formula, space group, case, theory, remark, result, measured
Al₂CS, No. 156, -, GW (G₀W₀@PBE), -, computed band gap 2.42 eV, -
BiGaPAs, No. 156, -, PET-OMat-S (machine-learned potential), without LO-TO splitting, highest zone-center phonon frequency 328 cm-1, -
Fe₅Co₆Pt₂Ni, No. 99, -, DFT-PBEsol, -, lattice constant a 2.803 Å; lattice constant c 20.50 Å; density 11.15 g/cm³; mean distance to the nearest neighbour 2.423 Å, -
ZnHfO3, R3c, -, hybrid DFT (HSE06), -, computed band gap 5.40 eV, -
high-temperature hexagonal CsCuCl₃, No. 194, at 2 gigapascals, DFT-PBEsol, -, net magnetic moment 0.00 μB/atom, -
LaPt₂Si, No. 166, -, BLYP, -, density of states within about 0.2 eV of the Fermi level 0.550 states/eV per atom; mean Fermi velocity 5.657 10⁵ m/s, -
wurtzite BeSe, -, -, GFN1-xTB (tight binding), -, bulk modulus 89 GPa, "BeSe (zincblende, F-43m): bulk modulus 92 GPa"
IrCoNi₂Si₄, No. 6, "+3% biaxial strain in (001), no Poisson relaxation", GFN1-xTB (tight binding), doubtful: it relaxed to a cell whose proportions differ from the given one's by over 8%, "energy relative to the unstrained cell 21.57 meV/atom; mean in-plane stress, positive in tension 7.573 GPa", -
monoclinic HfO2, P21/c, -0.75% biaxial strain in the (001) plane, DFT (r2SCAN), -, computed smallest direct gap 4.695 eV, "unstrained HfO2 (monoclinic, P21/c): smallest direct gap 5.61 eV (powder, 300 K, diffuse reflectance)"
ordered Cd₀.₅Mg₀.₅Te, No. 156, -, DFT-PBE, -, formation energy -0.66 eV/atom, -
Cd3In2SnO8, Cm, -, PBE+D3, doubtful: the gap is so narrow that the bands may be crossed or inverted, computed band gap 0.08 eV, -
Ca3VCAs2, P-6m2, -, DFT-PBEsol, -, volume 21.7 Å³/atom, -